optB88-vdW gives Ga5AlAs5Sb (space group P3m1) a volume of 25.1 Å³ per atom.

MACE-MPA-0 (machine-learned potential) gives rock-salt GaP (space group Fm-3m) a volume of 16.8 Å³ per atom. Measurements on GaP (F-43m) find a volume of 20.24 Å³/atom (diffraction).

GW (G0W0@PBE) predicts that B1 lithium fluoride has a computed band gap of 13.52 eV. Experiment gives LiF (Fm-3m) a band gap of 13.6 eV (direct, at zone centre).

DFT-PBEsol predicts that Si3GeO8 (space group C2) has a ΔHf of -2.48 eV/atom.

DFT-r2SCAN predicts that NbTaNa2O6 (space group P4/mmm) (remark: doubtful) has an average electron effective mass of 0.42 m0.

DFT-PBEsol gives PbBi2La (space group P4/mmm) a density of states N(E) averaged over approximately EF ± 0.2 eV of 0.603 states/eV per atom and an average Fermi velocity of 6.577 10⁵ m/s.

MACE-MPA-0 (machine-learned potential) predicts that SnGe3Te4 (space group C2/m) has a bulk modulus K of 45 GPa. In experiments on SnGe3Te4 (alloy, R3m), the bulk modulus is 34 GPa (resonant ultrasound spectroscopy at room temperature).

WC predicts that PbSbAsO6 (space group P312) (-1% biaxial strain parallel to (0001)) has a volume of 13.9 Å³ per atom.

vdW-DF2 predicts that TiYO3 (space group P63/mmc) has a density of states N(E) averaged over approximately EF ± 0.2 eV of 0.531 states/eV per atom, a spin polarization near the Fermi level of 51.06 % and a largest on-site spin moment of 0.199 μB. When TiYO3 (Pnma) is measured, the ordered moment is 0.753 μB (for Ti, the component along the 7.6 Å axis, at 2 K, by neutron diffraction, on a powder).

DFT-PBE gives Pt4GeSi3 (space group Pm) (under uniaxial strain of +1% in the [010] direction, other dimensions fixed) a computed band gap of 0.00 eV.

DFT-r2SCAN gives a two-dimensional crystal of InBiSe3 a conduction band minimum below the vacuum level of 5.85 eV.

HSE06@PBE predicts that ilmenite-type lithium tantalate has a computed band gap of 6.26 eV. In the lab, LiTaO3 (R3c) shows a band gap of 4.53 eV (powder, diffuse reflectance).

HSE06@PBE predicts that Cd4SeTe3 (space group Cm) (-2.4% biaxial strain parallel to (100)) has a computed band gap of 1.08 eV.

MACE-MPA-0 (machine-learned potential) gives Zn2AsBr (space group R3m) (remark: without LO-TO splitting) a highest optical phonon frequency at Γ of 231 1/cm.

PBE0 predicts that tetragonal germania ((001) biaxial strain, ε∥ = +2.4%, ε⊥ = 0) has a computed smallest valence-to-conduction band gap at the same k-point of 3.378 eV. In experiments on unstrained GeO2 (rutile, P42/mnm), the band gap is 4.68 eV (10 K, optical absorption).

DFT-PBEsol gives GeSiO4 (space group Cmmm) (+3% uniaxial deformation along [100]) a computed band gap of 2.76 eV.

DFT-r2SCAN gives trizinc diantimonide (Zn3Sb2) (space group P42/nmc) a volume of 24.7 Å³ per atom.

PBE+D3(BJ) predicts that Ga8TeSe7 (space group P3m1) (-1.6% biaxial strain parallel to (0001)) has a (0001) out-of-plane strain of 0.955 %.

DFT-r2SCAN predicts that FeRu (space group Cmmm) (remark: doubtful: it includes the strain energy of another functional's geometry) has a ΔHf of 0.16 eV/atom.

SevenNet-l3i5 (machine-learned potential) predicts that Mo2Ag2Cu (space group I4mm) has a volume of 15.4 Å³ per atom.

DFT-PBEsol gives Rb2CdSeSO6 (space group R-3m) (R-3m order with 0% unlike pairs) a ΔHf of -1.48 eV/atom.

WC predicts that Hf2ZnCdO6 (space group R3) has a computed band gap of 3.30 eV.

r²SCAN+D3(BJ) predicts that PbAl2 (space group Fm-3m) has an average Fermi velocity of 9.269 10⁵ m/s.

DFT-PBEsol gives SnTiBa2O6 (space group P4/mmm) (under uniaxial strain of +1.5% in the [100] direction, other dimensions fixed) (remark: doubtful) a harmonic average of the effective mass of holes over crystal directions of 1.098 m0.

PET-OMAD-S (machine-learned potential) gives HgCdSTe (space group R3m) (-3% biaxial strain parallel to (0001)) a volume of 28.6 Å³ per atom.

DFT-PBEsol gives SnTi2Sr3O9 (space group P4/mmm) (remark: doubtful) a harmonic average of the effective mass of holes over crystal directions of 1.129 m0.

PET-OMat-S (machine-learned potential) gives WPCl (space group P-6m2) (remark: doubtful: it includes the strain energy of another functional's geometry) a ΔHf of 0.02 eV/atom.

DFT (LDA) predicts that stannous oxide (SnO) (space group Cmc21) (remark: doubtful: it relaxed to a cell whose proportions differ from the given one's by over 8%) has an average electron effective mass of 0.23 m0.

HSEsol predicts that Ga2Al2As3Bi (space group Pm) (+1.5% biaxial strain parallel to (001)) (remark: doubtful: the step to a band edge, which was taken from another method's bands, may not hold here) has a computed band gap of 0.00 eV.

DFT-PBEsol predicts that titania (TiO2) (space group P42/nmc) (remark: doubtful) has a harmonic average of the effective mass of holes over crystal directions of 1.139 m0. When TiO2 (anatase, I41/amd) is measured, the hole mass is 0.8 m_e.

DFT-PBE predicts that PtCoFeTi (space group P4mm) (+1% uniaxial deformation along [110]) has a density of states N(E) averaged over approximately EF ± 0.2 eV of 0.912 states/eV per atom, an average Fermi velocity of 2.129 10⁵ m/s, a spin polarization near the Fermi level of -68.95 %, a largest on-site spin moment of 2.244 μB, a strain energy Es of 0.789 meV atom⁻¹ and a tension-positive uniaxial stress of 2.082 GPa.

DFT (LDA) predicts that Ta6AuCu (space group Pm-3) has a computed band gap of 0.00 eV.